- Ra3Te2O9 (P6_3/mmc): DFT (r2SCAN) volume 16 Å³ per atom
- Hf4ZrC4 (C2/m): DFT (r2SCAN) density 11.21 g/cm³, energy above competing phases 17 meV/atom, cohesive energy 7.88 eV/atom, states at Fermi level 0.23 per eV per atom
- Nb2Co3Ga (10-12) (P6_3/mmc): DFT (r2SCAN) surface energy 2.5 J/m²
- Sc4GeN3 (P63/mmc), (10-10) surface: DFT (r2SCAN) surface energy 1.4 J/m²
- ilmenite-type CaSnO3: a hybrid's calculation of manganese's light (HSE06 ΔSCF on r2SCAN+U's structure, scaled to measurement) energy of Mn²⁺'s emission 2.253 eV
- β-TaON (P21/c): the study of doping limits (r2SCAN, against HSE06's band edges) n-type doping limit below the conduction-band bottom -0.29 eV, p-type doping limit above the valence-band top 2.07 eV
- Mn3Nb6O11 (P-3m1), neutral Nb-site vacancy (V_Nb), Nb-rich growth conditions: DFT (r2SCAN) formation energy 3.6 eV
- Ag2CO3 (P31c): hybrid DFT (HSE06) calculated least direct gap 2.32 eV, calculated band gap with spin-orbit coupling 2.31 eV, density 5.55 g/cm³, energy above competing phases 15 meV/atom; vs lab value: Ag2CO3 (P21/m): density = 6.08 g/cm³ (298 K); Ag2CO3 (monoclinic, P21/m): band gap = 2.5 eV